Calculated properties

zinc blende gallium phosphide in F-43m, #216 / PET-OMAD-S+D3(BJ) (machine-learned potential) / atomic volume 20 Å3/atom; vs expt.: volume 20.24 Å³/atom (diffraction)
RbAgF3 in Pm-3m, neutral Rb vacancy, 35-atom cell / r²SCAN / average displacement of first-nearest-neighbor atoms away from the defect site 0.113 angstrom / maximum host-atom displacement 0.120 angstrom